Simulation summary

compound & space group & case & measured & method & remark & result \\
\hline
orthorhombic HfCl$_{2}$ & Fmm2 & - & - & rVV10 & - & calculated smallest direct gap 1.547 eV \\
tetragonal Mg$_{2}$ZrRh$_{4}$Ge & P4/mmm & - & - & r²SCAN & - & ΔH$_{f}$ -0.76 eV per atom \\
orthorhombic SnPbGe$_{2}$ & Pmc2$_{1}$ & - & - & PBEsol+D3(BJ) & - & volume 29.3 Å³/atom \\
tetragonal Zr$_{5}$Se$_{4}$ & I4/m & -2% [110] uniaxial strain & - & r²SCAN & - & density of electronic states g(E) within roughly 0.2 eV on either side of the Fermi level 0.590 states/eV per atom; E$_{strained}$ − E$_{unstrained}$ 2.261 meV atom⁻¹; uniaxial stress σ (positive in tension) -1.620 GPa \\
trigonal ZrSnPtS$_{6}$ & P3m1 & biaxially strained by -0.5% in the (0001) plane & - & ωB97X & - & calculated band gap E$_{g}$ 5.83 eV \\
monoclinic Sc$_{8}$Cd$_{3}$Ag & C2/m & - & - & PBEsol & - & volume 21.8 Å³/atom \\
cubic Ga & Pa-3 & - & Ga (Cmcm): volume 18.68 Å³/atom (257 K, diffraction) & LDA & - & volume 17.5 Å³/atom \\
trigonal CoAg$_{2}$AuIn$_{2}$ & P3m1 & same cell size and shape as CoAg$_{2}$CuIn$_{2}$ & - & r²SCAN & - & nearest-neighbor distance averaged over all atoms 2.737 Å; mean Au-site bond distance (CN = 14) 2.992 Å \\
C4H6Cl10Si4 & P-1 & - & volume 18.94 Å³/atom (293 K, diffraction) & PET-OMat-S+D3(BJ) (machine-learned potential) & - & volume 18.8 Å³/atom \\
monoclinic ordered In$_{0.8}$Al$_{0.2}$P$_{0.4}$Sb$_{0.6}$ & C2 & sheared by +1.8% between the [001] and [010] axes & - & HSE06 & - & calculated smallest direct gap 0.896 eV; orientationally averaged effective hole mass (harmonic average) 0.134 m_0 \\
cubic LiLuNiGe & F-43m & - & - & r²SCAN & without LO-TO splitting & highest phonon wavenumber at q = 0 (without LO–TO splitting) 404 1/cm \\
InB3NP3 & Pm & on the lattice of GaB3NP3 & - & LDA & - & density of electronic states g(E) within roughly 0.2 eV on either side of the Fermi level 0.163 states/eV per atom \\
cubic KNbO$_{3}$ & Pm-3m & at 4 GPa & KNbO3 (P4mm) at ambient pressure: volume 12.98 Å³/atom (diffraction) & HSE06 & - & volume 12.4 Å³/atom \\
cubic PuSi & Pm-3m & - & - & GAM & - & calculated band gap E$_{g}$ 0.00 eV \\
monoclinic Gd$_{3}$SbO$_{3}$ & C2/m & - & - & PBEsol & not the ground state & minimum distance from Gd to its nearest neighbors 2.208 Å; first-shell Gd bond distance (max.) 2.431 Å \\
orthorhombic Y$_{3}$Si$_{5}$N$_{9}$O & Pbcm & - & volume 11.82 Å³/atom (150 K, diffraction) & PBEsol & - & volume 11.8 Å³/atom \\
C5H4N2O2 & P21/m & - & volume 10.17 Å³/atom (293 K, diffraction) & rVV10 & - & volume 9.6 Å³/atom \\
trigonal InAl$_{5}$P$_{3}$Sb$_{3}$ & P3m1 & biaxially strained by +1.6% in the (0001) plane & - & mBEEF & - & E$_{strained}$ − E$_{unstrained}$ 5.372 meV atom⁻¹; mean in-plane normal stress in the tension-positive convention 2.107 GPa \\
CsRbLi2SSe & Amm2 & - & - & LAK & - & calculated smallest direct gap 2.326 eV \\
tetragonal Cs$_{2}$SrF$_{4}$ & I4/mmm & - & - & PBEsol & - & volume 23.4 Å³/atom \\
rhombohedral B$_{2}$PAs & R3m & biaxially strained by -2.4% in the (10-10) plane & - & GW (G₀W₀@PBEsol) & - & calculated smallest direct gap 3.480 eV \\
InGa4P4Sb & Imm2 & +2% biaxial strain in the (001) plane & - & HSE06 & - & volume 23.3 Å³/atom \\
tetragonal ZrTa$_{2}$C$_{3}$ & I4/mmm & +2.4% [100] uniaxial strain & - & r²SCAN & - & volume 11.9 Å³/atom \\
rhombohedral NaCdF$_{3}$ & R3c & +2% axial strain along [11-20] at fixed cross-section & - & r²SCAN & - & median energy of optical excitations 12.65 eV; E$_{strained}$ − E$_{unstrained}$ 1.141 meV atom⁻¹; uniaxial stress σ (positive in tension) 1.742 GPa \\